Simulation summary

Compound	Space group	Functional	Remark	Result	observed
N2SeZr2(0001) slab	P6_3/mmc	r²SCAN	-	ionization energy 6.29 eV	-
rock-salt RbI	Fm-3m	r²SCAN	-	shear modulus 6 GPa; Young's modulus 14 GPa	shear modulus = 5 GPa, Young's modulus = 13.04 GPa (NaCl structure, polycrystal, 298 K, Voigt-Reuss-Hill average of single-crystal constants, from single-crystal elastic constants)
RbCa2Ta3O10	P4/mmm	r²SCAN	-	net magnetic moment 0.00 μB/atom	-
CaO5Te2	P2_1/c	r²SCAN+rVV10	-	volume 16.5 Å³/atom	volume = 16.87 Å³/atom (293 K, diffraction)
Ca5Pd2Sb	I4/mcm	r²SCAN	-	density 3.99 g/cm³; energy above competing phases 24 meV/atom; cohesive energy 3.42 eV/atom; states at Fermi level 0.46 per eV per atom	-
Ba3Nb2O9Zr	P-3m1	HSE06	the magnetic order is undecided	net magnetic moment 0.00 μB/atom	-
Cs4BaCl6	R-3c	HSE06	-	calculated least direct gap 6.39 eV	-
BeMgTe2	I-42d	r²SCAN+rVV10	-	formation energy -0.71 eV/atom	-
Ge5Se4Te(010) slab	Cm	the study of adsorption in HSE06 (starting from r²SCAN+rVV10's structures)	-	adsorption energy of CO by HSE06 -0.05 eV	-
HfN3Zr5(391) slab	Cmmm	r²SCAN	-	surface energy 2.24 J/m2	-
α-V2O5	Pmmn	r²SCAN+U	-	net magnetic moment 0.00 μB/atom	-
Tl2Cu2ZrTe4	C222	DD-r²SCANH with spin-orbit coupling	-	excess of the least direct gap over the band gap by DD-r2SCANH 0.31 eV	-
Hg3MgSe4	P-43m	r²SCAN+rVV10	-	density 6.93 g/cm³; energy above competing phases 35 meV/atom; cohesive energy 2.36 eV/atom	-
Fe3Ir8(103) slab	C2/m	r²SCAN	-	surface energy 2.81 J/m2	-
Si2Te	Cmcm	r²SCAN+D4	-	barrier to sliding 4.89 meV/Å²; barrier to sliding, at the harder gap if there are two 4.89 meV/Å²	-
Ga3SiCN3	Pmn21	r²SCAN+rVV10	-	density 5.50 g/cm³; energy above competing phases 61 meV/atom; cohesive energy 5.13 eV/atom	-
AuCuZr	I4mm	r²SCAN	-	density 11.38 g/cm³; energy above competing phases 60 meV/atom; cohesive energy 4.70 eV/atom; states at Fermi level 0.32 per eV per atom	-
SrGa2Te4	Cccm	r²SCAN	-	density 5.18 g/cm³; energy above competing phases -20 meV/atom; cohesive energy 3.26 eV/atom	-
Hg3Zn2TeSe4	Imm2	r²SCAN+rVV10	-	volume 27.1 Å³/atom	-
MgPo	F-43m	DD-r²SCANH with spin-orbit coupling	-	excess of the least direct gap over the band gap by DD-r2SCANH 0.00 eV	-
Gd11InAl20O48	F222	r²SCAN	-	density 5.93 g/cm³; energy above competing phases 5 meV/atom; cohesive energy 6.64 eV/atom	-
Ga15Ir24La8Zn(111) slab	Cmm2	r²SCAN	-	surface energy 1.72 J/m2	-
Sc2CuAl3	R-3m	PBEsol	-	formation energy -0.49 eV/atom	-
Pd2SnTe(0001) slab	P-6m2	r²SCAN+rVV10	-	surface energy 1.00 J/m2	-